Calculated properties

vdW-DF2 gives ReTaSi₄ (space group No. 12) (remark: doubtful: it includes the strain energy of another functional's geometry) a formation enthalpy of 0.05 eV atom⁻¹.

LDA gives a sheet of Sb4SeSTe4 (space group Pm) (1 layer) a formation enthalpy of -0.10 eV atom⁻¹.

r2SCAN+D4 gives SrSi2 (space group P4332) a formation enthalpy of -0.43 eV atom⁻¹. In the lab, SrSi2 (I41/amd) shows a formation enthalpy of -120.9 kJ/mol, or -0.4177 eV/atom (298 K, Knudsen effusion mass spectrometry and weight loss).

r²SCAN predicts that TiTaNbHf₂C₅ (space group No. 44) has a formation enthalpy of -1.00 eV atom⁻¹.

PET-MAD-S 1.6 (machine-learned potential) predicts that Ru₃AlSc₂ (space group No. 164) has a formation enthalpy of -0.60 eV atom⁻¹.

PBEsol gives Cd₄Zn₄S₄Se₃Te (space group No. 6) (remark: doubtful: it includes the strain energy of another functional's geometry) a formation enthalpy of -0.58 eV atom⁻¹.

PBE predicts that Ga₄In₃AlAs₈ (space group No. 156) has a formation enthalpy of -0.29 eV atom⁻¹.

PBEsol predicts that Sn₂Zn₄SiGeO₁₂ (space group No. 146) (remark: doubtful: it includes the strain energy of another functional's geometry) has a formation enthalpy of -1.76 eV atom⁻¹.

r²SCAN gives Sr₄Te₃S (space group No. 221) a formation enthalpy of -2.08 eV atom⁻¹.

SevenNet-0 (machine-learned potential) gives SnGeO4 (space group P21/c) a formation enthalpy of -1.51 eV atom⁻¹.

r²SCAN gives InScGeSiO₇ (space group No. 1) (remark: doubtful: it includes the strain energy of another functional's geometry) a formation enthalpy of -2.65 eV atom⁻¹.

PBE predicts that PtSnS₄ (space group No. 10) (remark: doubtful: it includes the strain energy of another functional's geometry) has a formation enthalpy of -0.37 eV atom⁻¹.

LDA predicts that YSc3In2N6 (space group C2/m) (remark: doubtful: it includes the strain energy of another functional's geometry) has a formation enthalpy of -1.44 eV atom⁻¹.

SevenNet-0 (machine-learned potential) gives B11 AgTi a formation enthalpy of -0.11 eV atom⁻¹. Experiment gives AgTi (P4/nmm) a formation enthalpy of -0.01658 eV/atom (powder, direct synthesis calorimetry).

PBEsol predicts that reidite (ZrSiO4) (space group I41/a) has a formation enthalpy of -3.17 eV atom⁻¹. When ZrSiO4 (zircon, I41/amd) is measured, the formation enthalpy is -2035.5 kJ/mol, or -3.5161 eV/atom (298 K, drop solution calorimetry).

WC predicts that rutile WO2 (space group P42/mnm) (remark: doubtful: it includes the strain energy of another functional's geometry) has a formation enthalpy of -1.92 eV atom⁻¹. As measured, WO2 (P21/c) has a formation enthalpy of -589.6 kJ/mol (298 K, Kubaschewski thermochemical tables).

PET-OMAD-S+D3(BJ) (machine-learned potential) predicts that AgAlSSe (space group Cc) has a formation enthalpy of -0.64 eV atom⁻¹.

PBEsol predicts that Sc4Y2AlGaN8 (space group Fmmm) has a formation enthalpy of -1.61 eV atom⁻¹.

r2SCAN+SOC gives Na2Au (space group I4/mcm) (remark: doubtful: it includes the strain energy of another functional's geometry) a formation enthalpy of -0.27 eV atom⁻¹.

PBE predicts that CaHF (space group No. 216) has a formation enthalpy of -2.23 eV atom⁻¹.

RPBE predicts that Zn₂CdO₃ (space group No. 8) has a formation enthalpy of -1.26 eV atom⁻¹.

PET-MAD-S 1.6 (machine-learned potential) predicts that W₂Ta₂CN₃ (space group No. 42) has a formation enthalpy of -0.74 eV atom⁻¹.

PBE gives LiSrSbS3 (space group P21/c) a formation enthalpy of -1.19 eV atom⁻¹.

PBE predicts that MgZnO2 (space group R3m) has a formation enthalpy of -2.04 eV atom⁻¹.